Computed values

compound, symmetry, measured, functional, result
CsSi8H, "P21/m, no. 11", -, HSEsol, computed least direct gap 0.80 eV; density 2.85 g/cm³; energy above competing phases 47 meV/atom
KYCu2B2S6, P-3, -, hybrid DFT (HSE06), computed least direct gap 2.98 eV; density 2.79 g/cm³
Zn2Mo3O8, "P63mc, no. 186", "smallest direct gap 1.9 eV (single crystal, photoelectrochemical photocurrent spectrum)", hybrid DFT (HSE06), computed least direct gap 2.93 eV
GeSbTe3, "R-3, no. 148", -, HSE06+D3, computed least direct gap 0.38 eV; density 6.33 g/cm³; energy above competing phases 8 meV/atom
GaSe, "P-3m1, no. 164", "GaSe (mixed γ-ε): smallest direct gap 2.13 eV (single crystal, 1.5 K, at zone centre, mixed γ-ε stacking, exciton series fit); GaSe (phase not stated): band gap 2.13 eV", hybrid DFT (HSE06), computed least direct gap 1.50 eV; computed band gap with spin-orbit coupling 1.48 eV
Tl2Ru2O7 pyrochlore, -, -, DFT (r2SCAN), computed least direct gap 0.14 eV
GeWO4, "Cmmm, no. 65", -, r2SCANh, computed least direct gap 1.40 eV; density 8.75 g/cm³
CrIrTeO6, "P42nm, no. 102", -, hybrid DFT (HSE06), computed least direct gap 1.81 eV; density 8.09 g/cm³; energy above competing phases 37 meV/atom
As2Te3, "P-3m1, no. 164", As2Te3 (C2/m): band gap 1.0 eV (298 K), hybrid DFT (HSE06), computed least direct gap 0.62 eV
YCrS3, "Pnma, no. 62", -, hybrid DFT (HSE06), computed least direct gap 1.15 eV; computed band gap with spin-orbit coupling 1.14 eV
Ca3Al2Cr3O12, "Ia-3d, no. 230", -, r2SCANh, computed least direct gap 1.98 eV; density 3.88 g/cm³; energy above competing phases 53 meV/atom
Ca2GeSe4, Pnma, -, hybrid DFT (HSE06), computed least direct gap 2.88 eV
Cs4ZnPbBi2Te2, "Pccm, no. 49", -, hybrid DFT (HSE06), computed least direct gap 0.74 eV; computed band gap with spin-orbit coupling 0.32 eV; density 5.11 g/cm³; energy above competing phases 61 meV/atom
CdGa2SiN4, Pmn21, -, hybrid DFT (HSE06), computed least direct gap 3.56 eV; computed band gap with spin-orbit coupling 3.25 eV
CdSe, "Pm-3n, no. 223", "CdSe (wurtzite, P63mc): band gap 1.75 eV (298 K)", hybrid DFT (HSE06), computed least direct gap 1.63 eV
Al2SiO5, I41/amd, "Al2SiO5 (Pnma): band gap 9.1 eV (single crystal, XPS valence edge plus core-level electron energy loss onset); Al2SiO5 (andalusite, Pnnm): density 3.15 g/cm³ (printed as specific gravity)", hybrid DFT (HSE06), computed least direct gap 7.63 eV; density 3.39 g/cm³; energy above competing phases 21 meV/atom